Calculated properties

| Crystal | Symmetry | Method | Result | expt. |
|---|---|---|---|---|
| Ho2Mn2C3 | C2/m, no. 12 | r2SCAN+DMFT at 600 K with a fixed double counting | resistivity's change with a tenth of the assumed scattering rate 76 % | - |
| AlGeTe3 | R-3 | r2SCAN | volume 31.0 Å³ per atom | - |
| Nd6Zn5 | I4/mmm, no. 139 | r2SCAN | width of the hyperbolic range of photon energy 0.00 eV; chroma C* 1; lightness L* 79; redness a* 0.00; yellowness b* 1; least plasma energy over polarisations 1.48 eV | - |
| Pd2NbAl | Fm-3m | r2SCAN | density 8.81 g/cm³; energy above competing phases 147 meV/atom; cohesive energy 5.04 eV/atom; states at Fermi level 0.55 per eV per atom | - |
| TlIn3S5 | C2/m, no. 12 | r2SCAN+rVV10 | density 5.52 g/cm³; energy above competing phases -7 meV/atom; cohesive energy 3.61 eV/atom | - |
| Ca(N3)2 | Fddd, no. 70 | an independent-particle absorption spectrum (r2SCAN, shifted to HSE06's gap) | computed height of the onset of absorption above the band gap 0.57 eV; birefringence at 589 nm 0.724; refractive index at 589 nm 1.95 | - |
| Gd2Ni2In | Cmmm | r2SCAN | energy of formation -0.48 eV per atom | - |
| chalcopyrite BeSiAs2 | - | r2SCAN | net moment 0.00 μB per atom | - |
| Ca2Mn3O8 | C2/m | HSE06 with independent particles, at long wavelengths | long-wave birefringence by independent particles on HSE06's bands 0.153; long-wave refractive index by independent particles on HSE06's bands 2.16 | - |
| Ca4GeO6(11-20) | R-3c, no. 167 | r2SCAN | ionization potential 4.48 eV | - |
| double perovskite Ba2InSbO6 | - | HSE06 | computed band gap 2.74 eV | - |
| ZrNF | P21/c | r2SCAN | shear modulus 66 GPa; Young's modulus 173 GPa | - |
| orthorhombic LaInO3 | - | r2SCANh | static permittivity 23.6 | static permittivity 23.7 (orthorhombic perovskite, single crystal) |
| SrCrReO6 | P312, no. 149 | r2SCAN | free path beyond which half of the heat is carried at 300 K by the Boltzmann equation in r2SCAN 22.1 nm; share of the heat-carrying phonons' scattering that is by four-phonon collisions at 300 K by the Boltzmann equation in r2SCAN 6.4 % | - |
| CaFe4Al8 | I4/mmm, no. 139 | r2SCAN+DMFT at 600 K with a fixed double counting, paramagnetic, with an assumed rate for phonons | resistivity at 600 K by DMFT 87 μΩ cm | - |
| Y2B3C2 | Cmmm, no. 65 | r2SCAN | net moment 0.00 μB per atom | - |